Computed values

ordered Ga0.5Al0.5P0.5Sb0.5 (R3m), +2% biaxial strain in the (0001) plane, other dimensions held; DFT-PBE; mean NN distance 2.494 angstrom; minimum first-shell coordination distance d_min of Sb 2.632 angstrom; maximum distance from Sb to its first-shell neighbors 2.709 angstrom
pyrite-type MgTe2; WC; average electron effective mass 0.41 m0
Pd3CoGe2 (Amm2); DFT-PBEsol; near-Fermi-level density of states (DOS, window half-width ≈ 0.2 eV) 0.916 states/eV per atom; spin polarization near the Fermi level -51.52 %; highest spin magnetic moment among all atomic sites 1.444 Bohr magnetons
ordered Mg0.25Zn0.75O (Cm), +5.4% shear strain between [010] and [100]; DFT (LDA); strain energy 4.214 meV atom⁻¹; shearing stress 2.172 GPa
cubic HfSrO3 (Pm-3m); DFT-PBEsol; Hill-averaged Poisson ratio 0.250; polycrystalline P-wave velocity 6.420 km/s; transverse elastic wave velocity in the polycrystal 3.705 km/s; Debye temperature derived from elastic moduli 510.0 K [experiment: HfSrO3 (orthorhombic perovskite, Pnma): longitudinal speed of sound = 6118 m/s (ceramic, 298 K, 91% dense, ultrasonic pulse-echo), transverse speed of sound = 3531 m/s (ceramic, 298 K, 91% dense, ultrasonic pulse-echo), Debye temperature = 490 K (ceramic, from elastic constants, 91% dense, ultrasonic pulse-echo)]
WSSe (R3m); revTPSS; computed E_g^dir 1.823 eV [experiment: WSSe (alloy, P63/mmc): optical gap = 1.77 eV (1 layer, micro-photoluminescence peak)]
CdIn2SiO6 (P4/mmm), at 16 GPa; DFT-PBE; cell length c 7.629 angstrom; density ρ 6.959 g cm⁻³; mean NN distance 1.979 angstrom; ΔV/V_0 -9.193 %
InAlHgTe2Se2 (C2); DFT-PBEsol; computed energy band gap 0.7 eV
rhombohedral Sb, -2% biaxial strain in the (0001) plane; CHGNet 0.3.0 (machine-learned potential); volume 30 Å³ per atom [experiment: unstrained Sb (R-3m): volume = 30.20 Å³/atom (diffraction)]
PdNiPb (P4/nmm); BLYP; near-Fermi-level density of states (DOS, window half-width ≈ 0.2 eV) 0.545 states/eV per atom
GeCrTe3 (R-3), +2% biaxial strain in the (0001) plane; PBE+D3(BJ); volume 27 Å³ per atom [experiment: unstrained GeCrTe3 (R-3): volume = 27.36 Å³/atom (270 K, diffraction)]
Ag2Ta (I4/mmm), at 9 GPa; r2SCAN+SOC; computed energy band gap 0.0 eV
Na2NI (P-6m2); DFT-PBEsol; volume 24 Å³ per atom
Al2LuYO6 (P-3m1), at 10 GPa; DFT-PBEsol; volume 11 Å³ per atom
Sn2S3O12 (R-3), -2% biaxial strain in the (0001) plane; rev-vdW-DF2; volume 14 Å³ per atom
CdGeN2 (P3m1), +3% biaxial strain in the (10-10) plane; DFT-PBEsol; strain energy 17.23 meV atom⁻¹; half-trace of the in-plane stress tensor (compression negative) 6.748 GPa
AlCo2Mo (P4/mmm), on the lattice of TiCo2Al; DFT-PBE; net magnetic moment μ 0.7 Bohr magnetons per atom
W2Hf2N5 (C2/m), +3% biaxial strain in the (001) plane; DFT (LDA); near-Fermi-level density of states (DOS, window half-width ≈ 0.2 eV) 0.233 states/eV per atom; strain energy 34.06 meV atom⁻¹; half-trace of the in-plane stress tensor (compression negative) 16.05 GPa
Zr2PbBaO6 (Amm2); DFT-PBE; computed E_g^dir 3.816 eV
NiPt3Si4 (Pm), +3% biaxial strain in the (100) plane, other dimensions held; vdW-DF-C09; near-Fermi-level density of states (DOS, window half-width ≈ 0.2 eV) 0.318 states/eV per atom
Pt2CoNi (Cmmm), +2% biaxial strain in the (010) plane; MACE-MPA-0 (machine-learned potential); volume 14 Å³ per atom
VNiS4 (P-6m2); PBE+D3(BJ); near-Fermi-level density of states (DOS, window half-width ≈ 0.2 eV) 0.596 states/eV per atom; spin polarization near the Fermi level -34.96 %; highest spin magnetic moment among all atomic sites 0.414 Bohr magnetons
Na3P (Fm-3m); PW91; wavenumber of the lowest-lying optical phonon at the Brillouin zone centre (negative if imaginary) 113.8 cm-1
PtMo3Te8 (Pmm2), +0.75% biaxial strain in the (010) plane; DFT (LDA); near-Fermi-level density of states (DOS, window half-width ≈ 0.4 eV) 0.408 states/eV per atom